DFT results

crystal  space group  case  functional  remark  result  experiment
Sn2TiS5Se  Cm  -  r2SCAN+rVV10  -  mean atomic volume 22.6 Å^3/atom  -
PbO2  Pnnm  at 4.5 GPa  r2SCAN0  doubtful  mean atomic volume 13.2 Å^3/atom  PbO2 (P42/mnm) at ambient pressure: volume = 13.88 Å³/atom (diffraction)
SrPd3Au2  P6/mmm  -  PBEsol+DMFT  -  largest paramagnetic-state d-shell local moment at long times 0.031 μ_B; maximum instantaneous local moment of a d shell 0.574 μ_B; mass enhancement m*/m 1.037  -
TiTaIn2  P4/mmm  -  r2SCAN+rVV10  -  mean atomic volume 18.9 Å^3/atom  -
zinc-blende BeSe  F-43m  +1.6% biaxial strain in the (110) plane, other dimensions held  HSE  -  theoretical VBM–CBM gap 3.51 eV  unstrained BeSe (adamantine, F-43m): band gap = 4.3 eV (300 K)
SrHOI  P63mc  -  r²SCAN  without LO-TO splitting  highest phonon wavenumber at q = 0 (without LO–TO splitting) 3719 cm^-1  -
wurtzite ZnO  P63mc  +6.75% shear strain between [0001] and [1-100]  GGA-PBEsol  -  strain-induced change in total energy 5.983 meV atom⁻¹; shear stress 2.388 GPa  -
CsRb2LiF4  Imm2  -  PET-MAD-S 1.6 (machine-learned potential)  -  wavenumber of the lowest-lying optical phonon at the Brillouin zone centre (negative if imaginary) 35.02 cm^-1  -
zinc-blende InN  -  (110) biaxial strain, ε = -1.5%  GFN1-xTB (tight binding)  -  strain-induced change in total energy 3.130 meV atom⁻¹; ⟨σ_∥⟩ (tension positive) -1.960 GPa  -
Rb2AgIrCl6  P-3m1  -  SCAN  -  average electron effective mass 1.33 mₑ  -
Ba4P2ClBr  P2/m  -  DSH  -  theoretical lowest direct bandgap 2.512 eV  -
InGa3PSbAs2  Pmm2  -  HSE  -  highest Γ-point phonon frequency of the simulation cell 354.5 cm^-1; InGa3PAs3–InGa3PSb3 mixing energy (Pmm2 endmembers as reference) 3.173 meV atom⁻¹  -
BiSeI  C2/m  cell parameters taken from BiSI  HSE06+D3(BJ)  -  wavenumber of the lowest-lying optical phonon at the Brillouin zone centre (negative if imaginary) 41.87 cm^-1  -
Na2BeGeSe4  I-4  -  HLE17  -  average electron effective mass 2.33 mₑ  -
Co2AuSi2  P4/mbm  -  MACE-MPA-0 (machine-learned potential)  -  elastic stiffness coefficient c44 20.20 GPa; Poisson's ratio (Voigt–Reuss–Hill average) 0.439; longitudinal wave velocity of the polycrystalline aggregate 4.794 km/s; shear sound speed (polycrystalline) 1.581 km/s; Debye temperature derived from elastic moduli 231.6 K  -
SrPdZn  P-6m2  -  GGA-PBEsol  -  bulk resistivity at room temperature 10.3 uOhm cm  -